## lithium molybdenum oxide LiMo₂O₄ in P4₁22
r²SCAN+U results
calculated direct gap E_g^dir: 1.43 eV

## sodium iron oxide Na₆Fe₄O₉ in C2
DFT-r2SCAN results
calculated direct gap E_g^dir: 1.90 eV

## cesium lutetium magnesium oxide CsLuMgO₃ in Cmcm
DFT-HSE06 results
calculated direct gap E_g^dir: 5.07 eV

## NiAs-type MnSe
r²SCANh results
calculated direct gap E_g^dir: 2.65 eV
density: 5.54 g/cc
observed: MnSe (F-43m): band gap 3.4 eV (film); MnSe (cubic, Fm-3m): density 5.35 g/cm³